TaIBr4 in Pmmn
functional: HSE06
calculated least direct gap: 3.03 eV

PbS3 in P21/m
functional: HSE06
calculated least direct gap: 1.37 eV

ZnCu2GeSe2S2 in Pmn21
functional: HSE06
calculated least direct gap: 1.48 eV
calculated band gap with spin-orbit coupling: 1.47 eV
measured: ZnCu2GeSe2S2 (alloy, I-4): band gap 1.69 eV (film, external quantum efficiency edge)

FeK2O4 in Pnma
functional: r2SCAN+U
calculated least direct gap: 2.14 eV

PbIn2O5 in Pnma
functional: HSE06
calculated least direct gap: 1.42 eV
calculated band gap with spin-orbit coupling: 1.43 eV

chalcopyrite CuBS2
functional: r2SCAN+rVV10
calculated least direct gap: 1.91 eV
measured: optical gap 3.61 eV (at an unstated temperature, by diffuse reflectance, on a powder)

Ta4Cu2O11 in C2/c
functional: HSE06
calculated least direct gap: 2.84 eV
calculated band gap with spin-orbit coupling: 2.55 eV
density: 8.19 g/cm³
energy above competing phases: 20 meV/atom

Zn2Hg2TeS3 in C2
functional: HSE06
calculated least direct gap: 1.31 eV

chalcopyrite AlCuSe2
functional: HSE06
calculated least direct gap: 2.28 eV
calculated band gap with spin-orbit coupling: 2.24 eV
measured: band gap 2.65 eV (chalcopyrite, 110 K), band gap 2.67 eV (chalcopyrite)

Sr3ScB3O9 in R-3
functional: HSE06
calculated least direct gap: 6.73 eV
calculated band gap with spin-orbit coupling: 6.66 eV

Ti2SrRaO6 in P4/mmm
functional: r2SCANh
calculated least direct gap: 3.14 eV
calculated band gap with spin-orbit coupling: 2.98 eV
density: 6.72 g/cm³
energy above competing phases: 18 meV/atom

Pb4Zr3TeO13 in R3m
functional: HSE06
calculated least direct gap: 3.37 eV
calculated band gap with spin-orbit coupling: 2.46 eV

AgBS2 in I-42d
functional: HSE06
calculated least direct gap: 3.14 eV
calculated band gap with spin-orbit coupling: 3.00 eV

ScCuSrS3 in Cmcm
functional: HSE06
calculated least direct gap: 2.16 eV
density: 4.03 g/cm³
energy above competing phases: -38 meV/atom

InHgCuTe3 in C2221
functional: HSE06+D3
calculated least direct gap: 0.81 eV
calculated band gap with spin-orbit coupling: 0.54 eV
density: 6.93 g/cm³
energy above competing phases: 2 meV/atom

LiRuF6 in R-3
functional: HSE06
calculated least direct gap: 3.71 eV